Simulation summary

Crystal	Symmetry	System	Method	Result	lab value
Rh2Ni3Al10	No. 123	+4.5% isotropic strain within the (001) plane	DFT (PBEsol)	volume 16.7 Å³/atom	-
Ni2ZnPb	No. 225	-	revPBE	volume 15.2 Å³/atom	-
YCo4B	No. 191	-	DFT (PBE)	volume 12.3 Å³/atom	volume 12.54 Å³/atom (diffraction)
Hf4TiN5	No. 139	+1% isotropic strain within the (001) plane	DFT (r2SCAN)	lattice constant a 3.187 Å; lattice constant c 22.33 Å; density 12.18 g/cm³; mean distance to the nearest neighbour 2.204 Å; shortest distance from N to its first shell of neighbours 2.136 Å; longest distance from N to its first shell of neighbours 2.291 Å	-
Fe4Pd2PtNi	No. 12	-	DFT (PBE)	volume 13.3 Å³/atom	-
orthorhombic lanthanum dititanate	No. 36	+3% isotropic strain within the (001) plane	DFT (r2SCAN)	lattice constant a 4.031 Å; lattice constant b 26.37 Å; lattice constant c 5.425 Å; density 5.593 g/cm³; mean distance to the nearest neighbour 2.002 Å; shortest distance from Ti to its first shell of neighbours 1.805 Å	unstrained La2Ti2O7 (P21): density 5.6 g/cm³
Ti12Pb2TlSn	No. 187	-	MACE-MPA-0 (machine-learned potential)	volume 18.4 Å³/atom	-
ZnIn2SiO6	No. 148	+3% isotropic strain within the (0001) plane	DFT (PBEsol)	mean electron effective mass 0.18 m_e	-
Sr6GaN5	No. 193	-	hybrid DFT (HSE06)	computed band gap 1.19 eV	-
ZnGeAl	No. 99	-	DFT (PBEsol)	volume 17.4 Å³/atom	-
SrZrNi4P4	C2/m	-1.5% biaxial strain in the (100) plane	DFT (PBEsol)	density of states within about 0.2 eV of the Fermi level 0.316 states/eV per atom; energy relative to the unstrained cell 5.053 meV/atom; mean in-plane stress, positive in tension -4.076 GPa	-
VNbC2	No. 123	-	PET-MAD-S 1.6 (machine-learned potential)	lowest optical phonon at the zone centre (negative if imaginary) 130.1 cm⁻¹	-